DFT results

crystal & space group & system & functional & remark & result & measured \\
\hline
NiTiO3 & R3c & -1% biaxial strain in the (0001) plane & DFT (r2SCAN) & - & net magnetization 0.00 μ_B/atom & unstrained NiTiO3 (R-3): saturation moment per atom = 0.446 μB (in a saturating field, 1.5 K, pulsed-field magnetisation) \\
rock-salt BaTe & - & -1.5% axial strain in the [111] direction & DFT (PBEsol) & without LO-TO splitting & highest optical phonon frequency at Γ 97 1/cm & - \\